* LTO NiLa2O4: DFT (r2SCAN) (remark: doubtful) V/N 13.6 Å^3/atom; vs measured: volume 13.44 Å³/atom (diffraction)
* PtS (No. 131): GFN1-xTB (tight binding) (remark: doubtful: it relaxed to a cell whose proportions differ from the given one's by over 8%) V/N 18.6 Å^3/atom; vs measured: volume 18.36 Å³/atom (diffraction)
* HfAl2MgO6 (No. 146): MACE-MPA-0 (machine-learned potential) V/N 10.0 Å^3/atom
* Nb: PET-OMat-S (machine-learned potential) V/N 18.3 Å^3/atom; vs measured: volume 18.56 Å³/atom (diffraction)